At the GGA-PBE level, Mn4P (space group No. 221) (remark: not the ground state) shows a compression modulus of 76 GPa.
According to GFN1-xTB (tight binding), body-centered cubic tungsten (-1.5% biaxial strain in the (110) plane, other dimensions held) has a strain energy of 17.42 meV/atom and a direction-averaged in-plane stress σip (positive for tension) of -11.59 GPa.
According to MACE-MPA-0 (machine-learned potential), CoAgSn2 (space group No. 31) has a formation energy of 0.09 eV/atom.
According to PET-MAD-S 1.6+D3(BJ) (machine-learned potential), ordered AgInSe0.5Te1.5 (space group No. 5) has a compression modulus of 44 GPa.
According to PET-OMAD-S (machine-learned potential), ScBN2 (space group No. 156) has a frequency of the lowest Γ-point optical mode (negative values denote imaginary frequencies) of 103.9 cm^-1.
According to GGA-PBE, bcc sodium has a cell volume per atom of 37.3 Å^3/atom. Experimentally, it has a volume of 39.49 Å³/atom (293 K, diffraction).
According to r²SCAN, MoNi (space group P4/mmm) has a cell volume per atom of 12.9 Å^3/atom.
At the GGA-PBE level, Zr6MnTe2 (space group No. 189) (+3% biaxial strain in the (10-10) plane, other dimensions held) shows a theoretical band-gap energy of 0.00 eV.
At the GGA-PBEsol level, a 2D sheet of ordered SnS1.5Se0.5 (+3% uniaxial strain along a shortest lattice vector) shows an ionisation energy of 6.39 eV.
According to GGA-PBE, Mg2TiSiO6 (space group No. 146) has a static εr of 14.8.
At the optB86b-vdW level, ordered In0.5Ga0.5S (space group No. 187) shows an electron band mass of 0.16 mₑ.
According to GW (G0W0 from PBE), SiZrO4 (space group No. 119) (-3.6% biaxial strain in the (001) plane, other dimensions held) has a theoretical band-gap energy of 5.30 eV. Measurements on unstrained SiZrO4 (I41/amd) find a band gap of 7.1 eV (estimate from synchrotron-excited luminescence spectra).
At the GGA-PBEsol level, Hf2Nb2TiC5 (space group I4mm) (at 4 GPa) shows a cell volume per atom of 11.1 Å^3/atom.
According to PBE+D3(BJ), W2MoReSe8 (space group No. 156) (-2% uniaxial strain along [1-100]) has a net magnetization of 0.00 μ_B/atom.
According to PET-OMat-S (machine-learned potential), ordered Mg0.2Hg0.8Se0.6Te0.4 (space group No. 160) has a compression modulus of 38 GPa.
According to GGA-PBE, LaYNb2O8 (space group No. 82) (on the lattice of LaScNb2O8) has a theoretical band-gap energy of 4.02 eV.
At the GGA-PBE level, Co5Cu3 (space group No. 187) (+1.2% biaxial strain in the (0001) plane) shows a net magnetization of 1.04 μ_B/atom.
According to LDA, LuSi2TaO8 (space group No. 119) has an isotropic shear modulus μ (Hill approximation) of 108.5 GPa, a Young's modulus E in the Hill approximation of 282.7 GPa, a C11 of 454.1 GPa, a C12 of 72.51 GPa and a C13 of 150.4 GPa.
At the PET-OMat-S (machine-learned potential) level, MgZnO2 (space group P-4m2) (-1.5% biaxial strain in the (001) plane) shows a strain energy of 2.054 meV/atom and a direction-averaged in-plane stress σip (positive for tension) of -1.807 GPa.
According to GGA-PBEsol, Ga2AlN3 (space group No. 156) (+0.8% biaxial strain in the (10-10) plane) has a cell volume per atom of 11.2 Å^3/atom.
At the GGA-PBE level, MgInAlO4 (space group No. 160) shows an a-axis length of 3.316 Å, a c lattice constant of 25.41 Å, a density ρ of 4.738 g/cm³, an average distance from each atom to its closest neighbor of 1.961 Å, a minimum distance from O to its nearest neighbors of 1.872 Å and a distance from oxygen to the furthest atom in its first coordination sphere of 2.201 Å.
According to WC, Li2Cl3 (space group No. 167) has an electronic DOS in a window of about ±0.2 eV centered on the Fermi energy of 1.113 states/eV per atom.
At the HSE06@PBE level, alpha-gallium oxide (+1.2% biaxial strain in the (0001) plane) shows a theoretical band-gap energy of 4.27 eV. In the lab, unstrained Ga2O3 (α, corundum, R-3c) shows a band gap of 5.1 eV.
According to SevenNet-0 (machine-learned potential), cubic scandium nitride (+4.5% biaxial strain in the (001) plane, other dimensions held) has a strain energy of 56.69 meV/atom and a direction-averaged in-plane stress σip (positive for tension) of 16.57 GPa.
At the GGA-PBEsol level, HfTaCN (space group No. 123) shows an electronic DOS in a window of about ±0.2 eV centered on the Fermi energy of 0.313 states/eV per atom and a ⟨vF⟩ of 9.085 10⁵ m/s.
At the GW (G0W0 from LDA) level, ordered In0.5Ga0.5N (space group No. 156) (at 9 GPa) shows a theoretical minimum direct band gap of 1.262 eV. Measurements on In0.5Ga0.5N (alloy, wurtzite, P63mc) find a band gap of 1.75 eV (film, 295 K, optical absorption).
According to r²SCAN, Bi4AsO4I (space group No. 12) (-0.75% uniaxial strain along [001]) has a theoretical minimum direct band gap of 0.666 eV.
According to LDA, MoRu (space group No. 187) (-0.8% biaxial strain in the (0001) plane) has a cell volume per atom of 14.0 Å^3/atom.
According to SevenNet-l3i5 (machine-learned potential), Ba3MgSi8 (space group No. 65) (remark: without LO-TO splitting) has a maximum zone-center phonon frequency (no LO-TO splitting) of 372 cm^-1.
According to GW (G0W0 from PBE), alpha-germanium telluride has a theoretical minimum direct band gap of 0.540 eV.
According to PET-MAD-S 1.6 (machine-learned potential), ordered Sn0.4Ge0.6Te (space group No. 8) (+0.8% biaxial strain in the (001) plane) has a strain energy of 0.891 meV/atom and a direction-averaged in-plane stress σip (positive for tension) of 0.573 GPa.
According to GGA-PBEsol, ordered Ge0.8Si0.2 (space group No. 74) (-0.75% biaxial strain in the (010) plane) has a cell volume per atom of 22.1 Å^3/atom.